Calculated properties

Formula; Space group; System; observed; Method; Remark; Result
Hf₂Ag; I4/mmm, #139; -; -; CHGNet 0.3.0 (machine-learned potential); "doubtful: it relaxed to a cell whose proportions differ from the given one's by over 8%; without LO-TO splitting"; highest Γ-point phonon frequency 126 cm-1
cubic perovskite PbVO₃; -; ferromagnetic; -; WC; -; "average DOS within approximately ±0.4 eV of the Fermi level 0.381 states/eV per atom; spin polarisation in the vicinity of the Fermi level 28.46 %; largest single-site spin moment (m_max) 0.502 μB"
CrCl₃; -; nanosheet, fixed CrBr₃ cell; -; MACE-MPA-0 (machine-learned potential); without LO-TO splitting; highest Γ-point phonon frequency 319 cm-1
BaGeCl₄; P4/nmm, #129; -; -; optB88-vdW; -; theoretical direct gap Eg,dir 3.092 eV
InAlN₂; P3m1, #156; uniaxial strain ∥ [0001]: -3%; -; DFT (r2SCAN); -; me* 0.18 m_e
TaVN2; P-6m2; -; -; DFT-PBE; -; formation energy -1.1 eV per atom
Cd₄S₂SeTe; P3m1, #156; -; -; DFT (LDA); -; atomic volume 27 A^3/atom
KLiH₂S₂; P4̄m2, #115; external pressure of 4 GPa; -; PET-OMAD-S (machine-learned potential); without LO-TO splitting; highest Γ-point phonon frequency 2499 cm-1
In₃GaAs₄; P3m1, #156; -; In0.75Ga0.25As (alloy, F-43m): band gap 0.57 eV (12 K, band-to-band photoluminescence peak); hybrid DFT (HSE06); -; theoretical band gap Eg 0.4 eV
Nd₃Fe₄Ni₉B₂; P6/mmm, #191; -; -; DFT-PBE; -; atomic volume 14 A^3/atom
CuPb₄Se₄S₄; R3m, #160; (0001) in-plane biaxial strain of +2.4%; -; DFT-PBE; -; "unit cell dimension a 8.210 Å; lattice parameter c 18.98 Å; density ρ 6.010 g/cm^3; average nearest-neighbor distance ⟨dNN⟩ 2.603 Å; min. Se–1NN distance 2.488 Å; longest Se bond length in the first coordination shell 2.858 Å"
TiV₄Si₃; I4/mcm, #140; (001) in-plane biaxial strain of -2.4%; -; DFT (LDA); -; theoretical band gap Eg 0.0 eV
BaCaTi2O6; Cmcm; -; -; DFT-PBEsol; -; atomic volume 12 A^3/atom
GeSe; P6₃/mmc, #194; -; GeSe (orthorhombic, Pnma): density 5.6 g/cm³ (298 K); rev-vdW-DF2; -; "density ρ 5.485 g/cm^3; average nearest-neighbor distance ⟨dNN⟩ 2.847 Å; unit cell dimension a 3.904 Å; lattice parameter c 6.953 Å; shortest interatomic distance involving Ge 2.847 Å"
ZrSiC₂; Cm, #8; -; -; DFT-PBE; -; me* 0.61 m_e
CdTi₄P₄S; I4/mmm, #139; -; -; DFT (r2SCAN); -; average DOS within approximately ±0.2 eV of the Fermi level 0.703 states/eV per atom
GaInPSb; R3m, #160; +1.6% axial strain along [0001] at fixed cross-section; -; LAK; -; theoretical direct gap Eg,dir 0.282 eV
TiPd₅; F4̄3m, #216; -; -; MACE-MPA-0 (machine-learned potential); -; formation energy -0.2 eV per atom
BaCaMg₂Zn₂; Amm2, #38; (100) in-plane biaxial strain of +2%; -; DFT-PBE; -; "unit cell dimension a 9.548 Å; b lattice parameter 6.361 Å; lattice parameter c 10.75 Å; density ρ 3.631 g/cm^3; average nearest-neighbor distance ⟨dNN⟩ 3.058 Å; min. Mg–1NN distance 2.888 Å"
PbSrHfNbO₆; F4̄3m, #216; (001) in-plane biaxial strain of -1.5%; -; DFT-PBEsol; -; "density ρ 8.367 g/cm^3; average nearest-neighbor distance ⟨dNN⟩ 2.161 Å; min. Hf–1NN distance 2.029 Å; longest Hf bond length in the first coordination shell 2.076 Å; perpendicular strain ε⊥ along the (001) normal 0.834 %"
In₃GaSbBi₃; Pmm2, #25; uniaxial strain ∥ [100]: +1%; -; PET-OMat-S (machine-learned potential); -; atomic volume 30 A^3/atom
Sn₂SbVO₆; Amm2, #38; fixed Sn₂SbNbO₆ cell; -; hybrid DFT (HSE06); -; theoretical band gap Eg 2.0 eV
Cs₂SiSe₃; C2/m, #12; +5.4% shear deformation between [001] and [010]; -; PBEsol+D3(BJ); doubtful: the differences between the cells may be largely numerical noise or rounding; me* 1.21 m_e
Hf3TiAl2C2; P-3m1; P-3m1 order with 17% unlike pairs; -; PET-MAD-S 1.6 (machine-learned potential); -; compression modulus 133 GPa
Ga3AsSb2; I-4m2; -1.5% biaxial strain in the (001) plane; -; LAK; doubtful; E(ε) − E(0) 3.194 meV/atom
Cd2Si2As3I3; Cm; -; -; rev-vdW-DF2; -; atomic volume 27 A^3/atom
PbMg₂Se₃; P3̄m1, #164; -; -; PET-MAD-S 1.6 (machine-learned potential); -; "VRH shear modulus G 35.05 GPa; Young's modulus (Voigt–Reuss–Hill average) 87.65 GPa; elastic constant C11 99.71 GPa; elastic constant C12 35.32 GPa; elastic constant C13 37.05 GPa; elastic constant C33 109.2 GPa"
CuMgSe₂; R3m, #160; uniaxial strain ∥ [0001]: -1%; -; PET-OMat-S (machine-learned potential); -; "E(ε) − E(0) 0.365 meV/atom; longitudinal stress in uniaxial tension (+) or compression (−) -0.514 GPa"
BiO₂; P4₂/mnm, #136; external pressure of 4 GPa; BiO2 (P21/m) at ambient pressure: volume 23.80 Å³/atom (298 K, diffraction); DFT (r2SCAN); -; atomic volume 15 A^3/atom
InGaNAs; P3m1, #156; -; -; LDA+SOC; -; theoretical band gap Eg 0.0 eV
MgGeN₂; P3m1, #156; +1% (0001) biaxial strain, out-of-plane dimension fixed; -; DFT-PBEsol; -; lowest Γ-point phonon frequency excluding acoustic modes (imaginary reported as negative) 157.7 cm-1
CdCl₂; Pbcn, #60; -; -; DFT-PBEsol; -; ΔE relative to Pnnm 3.25 meV/atom